Simulation summary

Within r2SCAN+rVV10, In4BAs5 (R3m) is found to have a calculated Eg of 0.0 eV.
Within HISS+SOC, Cu2Ni2AgAuIn4 (Cm) is found to have a calculated Eg of 0.0 eV.
FrAgF5 (C2/m) (+1% biaxial strain in the (010) plane) was studied in HISS, where its calculated Eg equals 0.0 eV.
Hg4SSe3 (R3m) (on the lattice of Cd4SSe3) was studied in HSE06, where its calculated Eg equals 0.0 eV.
Within r²SCAN, K2SnTaO6 (Fm-3m) is found to have a calculated Eg of 0.0 eV.
Within PBEsol, CuGePS (R3m) is found to have a calculated Eg of 0.0 eV.
CsBr2 (C2/m) (on the lattice of FrBr2) was studied in TASK, where its calculated Eg equals 2.6 eV.
Within HSE06, ZnAu2Al (Cm) is found to have a calculated Eg of 0.0 eV.
Li4CuNBrCl (Imm2) (-0.5% biaxial strain in the (010) plane) was studied in HSE06, where its calculated Eg equals 2.4 eV.
Within r²SCAN, Cd5HgS6 (P31m) is found to have a calculated Eg of 1.3 eV.
Within HSE06+D3(BJ), In3Ga5Se5S3 (P3m1) (-0.75% biaxial strain in the (0001) plane) is found to have a calculated Eg of 1.8 eV.
Within r2SCAN+D4, Cd3Hg2Se5 (R3m) (+1% biaxial strain in the (10-10) plane, other dimensions held) (remark: doubtful: the gap is so narrow that the bands may be crossed or inverted) is found to have a calculated Eg of 0.1 eV.
Pd2InGa (Fm-3m) (on the lattice of Pd2InAl) was studied in HSE06, where its calculated Eg equals 0.0 eV.
Within PBEsol, Mg8Ir2MnCu (P422) (remark: not the ground state) is found to have a calculated Eg of 0.0 eV.
Hf4SnPN2 (P-6m2) was studied in HISS, where its calculated Eg equals 0.0 eV.
In the lab, CuGaTe2 (I-42d) shows a band gap of 1.23 eV (chalcopyrite). chalcopyrite CuGaTe2 (I-42d) was studied in EV93, where its calculated Eg equals 0.7 eV.
Within HSE06+D3(BJ), MgPbBr4 (P2/m) is found to have a calculated Eg of 3.7 eV.
BaCaH2N2 (I41md) was studied in PBE0, where its calculated Eg equals 3.3 eV.
Ti3ZnCo2 (P4/mmm) was studied in PBEsol, where its calculated Eg equals 0.0 eV.
Within HSE06, Cd4SSe3 (Cm) is found to have a calculated Eg of 1.6 eV.
Within HSE06, Ca4RuN4 (P-1) is found to have a calculated Eg of 0.9 eV.
When CdZn3Se4 (alloy, F-43m) is measured, the band gap is 2.46 eV (film, 15 K, photoluminescence). Within r²SCAN, CdZn3Se4 (R3m) (-2.4% biaxial strain in the (11-20) plane) is found to have a calculated Eg of 1.4 eV.
Within HSE06, YRhIn2 (Cmcm) (-0.8% biaxial strain in the (100) plane) is found to have a calculated Eg of 0.0 eV.
YPb2SbO6 (C2/m) (+1.5% shear strain between [001] and [010]) was studied in HSE06, where its calculated Eg equals 3.4 eV.
Within M06-SX, HfS (I41md) is found to have a calculated Eg of 0.4 eV.
Within HSE06, TaNbWC3 (Fmm2) is found to have a calculated Eg of 0.0 eV.
Within HSE06, Ge5SSe2Te2 (I4mm) is found to have a calculated Eg of 0.5 eV.
Cu3VS2Te2 (Cmm2) was studied in PBEsol, where its calculated Eg equals 0.5 eV.
Within DD-RSH-CAM, CdPb2S3 (Immm) (+1.6% biaxial strain in the (001) plane, other dimensions held) is found to have a calculated Eg of 1.2 eV.
As measured, GaAl3N4 (alloy, P63mc) has a band gap of 5.2 eV (film, doped, 295 K, photoluminescence). Within r²SCAN, GaAl3N4 (R-3m) (-3% biaxial strain in the (0001) plane) is found to have a calculated Eg of 3.9 eV.
Within HSE06, ZnSiSb2 (Pna21) is found to have a calculated Eg of 1.0 eV.
Within HSE06, arsenopyrite-type IrN2 (+1.5% uniaxial strain along [100]) is found to have a calculated Eg of 1.2 eV.